AgCuF₆ [P312, #149] by HSE06 hybrid DFT → calculated direct band gap 2.94 eV
LiBiO₂ [P4mm, #99] by HSE06 hybrid DFT → calculated direct band gap 2.56 eV
ZnAl₂Se₄ [I4̄2m, #121] by r2SCAN meta-GGA → calculated direct band gap 2.69 eV [observed: ZnAl2Se4 (I-4): band gap 3.52 eV (13 K, optical energy gap)]
rock-salt CsH [Fm-3m] by HSE06 hybrid DFT → calculated direct band gap 3.22 eV [observed: band gap 4.4 eV (at zero pressure)]
ThZrCl₈ [I4̄, #82] by HSE06 hybrid DFT → calculated direct band gap 4.10 eV
ReF₄ [P2/c, #13] by r2SCAN+rVV10 → calculated direct band gap 2.23 eV
NiSeS [Pca2₁, #29] by HSE06 hybrid DFT → calculated direct band gap 1.22 eV
Hg₃Te₂I₂ [I2₁3, #199] by HSE06 hybrid DFT → calculated direct band gap 2.53 eV [observed: Hg3Te2I2 (monoclinic, C2/c): band gap 2.1 eV]
CuInSe₂ [P4₁2₁2, #92] by HSE06 hybrid DFT → calculated direct band gap 0.76 eV [observed: CuInSe2 (I-42d): band gap 1.04 eV (298 K)]
Rb₂MgBr₄ [I4/mmm, #139] by HSE06 hybrid DFT → calculated direct band gap 5.29 eV
Ag2CdGeS4 [Pmn21] by r2SCAN meta-GGA → calculated direct band gap 1.08 eV [observed: Ag2CdGeS4 (orthorhombic, Pna2_1, Pna21): band gap 2.32 eV]
Y2BeO4 [Pnma] by HSE06 hybrid DFT → calculated direct band gap 5.77 eV